DFT results

monoclinic Ti2NbAu2B4 in P2_1/m; r2SCAN meta-GGA; atomic volume: 11.8 Å3/atom
Fe3Co3Si2 in Pn-3m; r2SCAN meta-GGA; atomic volume: 10.8 Å3/atom
Ti6O in P-31c; r2SCAN meta-GGA; atomic volume: 15.2 Å3/atom [measured: volume 15.49 Å³/atom (diffraction)]
monoclinic Si3CO4 in C2/c; r2SCAN meta-GGA; atomic volume: 13.6 Å3/atom
NbCoSi in P-62m; r2SCAN meta-GGA; atomic volume: 13.4 Å3/atom
Ca2Nd2FeNb3O14 in P2/c; r2SCAN+U; atomic volume: 12.9 Å3/atom
tetragonal MnSb2O4 in P4_2/mbc; r2SCAN+U; atomic volume: 16.5 Å3/atom
orthorhombic MnInCrS4 in Imma; r2SCAN meta-GGA; atomic volume: 20.2 Å3/atom